Within PET-OMAD-S (machine-learned potential), ordered Hf<sub>0.25</sub>Zr<sub>0.75</sub>Au<sub>2</sub> (Immm) (remark: without LO-TO splitting) is found to have a highest-frequency Γ mode without LO–TO splitting of 186 cm-1.
Within GFN1-xTB (tight binding), r-BN (R3m) (+2% biaxial strain in the (0001) plane, other dimensions held) (remark: without LO-TO splitting) is found to have a highest-frequency Γ mode without LO–TO splitting of 1140 cm-1. As measured, unstrained BN (rhombohedral, ABC stacking, R3m) has a highest zone-centre phonon of 1366 cm⁻¹ (powder, Raman spectroscopy).